crystal, space group, system, functional, remark, result, lab value
Ag2ZnGeSe3Te, Ama2, -, PBEsol, -, density of states within about 0.4 eV of the Fermi level 0.390 states/eV per atom; energy relative to the Cm order 34.01 meV/atom, -
Tl2PdF3Cl, Amm2, -, WC, -, shear modulus (Hill average) 9.85 GPa; Young's modulus (Hill average) 26.17 GPa; Poisson's ratio (Hill average) 0.329; longitudinal speed of sound in a polycrystal 2.395 km/s; transverse speed of sound in a polycrystal 1.209 km/s, -
FeCaSrN2, #12, "ε = -2.25% along [100], all other strain components zero", HSE06, -, calculated band gap 2.09 eV, -
Ga2Ca3O6, #139, -, DD-PBE0, -, calculated band gap 3.93 eV, -
CoMgO2, #123, -, TM, not the ground state, calculated band gap 0.00 eV, -
Al3GaN3As, #156, -, SCAN+rVV10, -, energy of formation -0.85 eV/atom, -
Li3BiO4, P2/c, -, PBEsol, -, calculated smallest direct gap 1.710 eV, -
wurtzite CdSe, P63mc, +2.25% shear strain between [0001] and [11-20], HSE06, -, calculated smallest direct gap 1.503 eV; hole mass (harmonic mean over directions) 0.300 m_e; energy relative to the unstrained cell 0.641 meV/atom; shear stress 0.315 GPa, "unstrained CdSe (P63mc): hole mass = 0.6 m_e; unstrained CdSe (α, P63mc): band gap = 1.74 eV (298 K)"
SnPb2BeTe4, #10, -, r²SCAN, -, volume 30.3 Å³/atom, -
MgFeRh4Al2, P4/mmm, -, r²SCAN, -, energy of formation -0.83 eV/atom, -
AlKSeS, #1, -, HSE06, -, energy of formation -1.35 eV/atom, -
Ir4Ti3, #139, -, rMS-RPBEl, -, density of states within about 0.2 eV of the Fermi level 0.959 states/eV per atom, -
AlTi3Te6, #148, -, r²SCAN, -, density 6.056 g/cm³; mean distance to the nearest neighbour 2.793 Å; lattice constant a 6.783 Å; lattice constant c 19.33 Å; mean distance from the Al site to its 6 nearest neighbours 2.807 Å, -
Cu2ScYTe4, #10, -, HSE06, -, calculated band gap 0.83 eV, -
CsCN (cesium cyanide), #160, -, SCAN, -, calculated band gap 5.18 eV, -
Li2NaCs2Br5, #1, -, HSE12, -, calculated band gap 5.79 eV, -
Ni2SrP2, #139, biaxially strained by -1.2% in the (110) plane, rSCAN, -, density of states within about 0.2 eV of the Fermi level 0.590 states/eV per atom, -
SnO (tin monoxide), #31, biaxially strained by -1% in the (100) plane, r2SCAN+D3(BJ), -, volume 18.8 Å³/atom, unstrained SnO (P4/nmm): volume = 17.46 Å³/atom (diffraction)
Al2SbP, #122, at 0.5 GPa, r²SCAN, -, calculated smallest direct gap 1.024 eV, -
SnFeLa3, #99, -, LAK, -, density of states within about 0.2 eV of the Fermi level 0.449 states/eV per atom, -
ZrTlAg3S4, #215, biaxially strained by +0.5% in the (001) plane, SevenNet-l3i5 (machine-learned potential), -, volume 28.6 Å³/atom, -
NiGeS3, #162, at the lattice parameters of SnGeS3, r2SCAN+rVV10, -, mean distance to the nearest neighbour 2.366 Å; mean distance from the Ni site to its 6 nearest neighbours 2.435 Å, -
Cu2ZnGaTe4, I-4, -1% uniaxial strain along [100], HSE06, -, "density of states within about 0.2 eV of the Fermi level 0.394 states/eV per atom; energy relative to the unstrained cell 0.246 meV/atom; uniaxial stress, positive in tension -0.388 GPa", -
Ge2SSe3, -, sheet, LDA, doubtful, work function 6.04 eV, -
Sn2CdPb5Se8, #8, -, LDA, doubtful, mean electron mass 0.17 m_e, -
PtSn2S6, #12, "ε_biax = -1.5% in the (001) plane, all other strains zero", DD-r2SCANH, -, calculated smallest direct gap 2.510 eV, -
Al5Pt2Ir3, #123, -, PBEsol, -, volume 13.8 Å³/atom, -
GaAl4N5, #82, -, PBEsol+D3, -, volume 10.6 Å³/atom, -
Pb5S2SeTe2, I4mm, +2.4% biaxial strain in the (110) plane, PBEsol, -, volume 31.1 Å³/atom, -
VMgCl6, #148, -, GAM, -, net moment 0.12 μB/atom, -
SnReTeS2Se, #8, biaxially strained by +1.5% in the (010) plane, HISS, -, calculated band gap 0.00 eV, -
In4V2Ca, #139, -, PBEsol, not the ground state, energy of formation -0.05 eV/atom, -